| Compound | Space group | Case | observed | Method | Result |
|---|---|---|---|---|---|
| GaAl2N3 | #129 | - | GaAl2N3 (alloy, P63mc): band gap = 4.87 eV (film, optical transmittance and reflectance) | r2SCANh | calculated width of the largest electronic gap close to E_F 3.782 eV; calculated energy gap between occupied and unoccupied states 3.782 eV |
| (001) TaPt8 surface | #139 | 7.8 Å thick layer | - | HSE | density of electronic states g(E) within roughly 0.2 eV on either side of the Fermi level 0.791 states/eV per atom |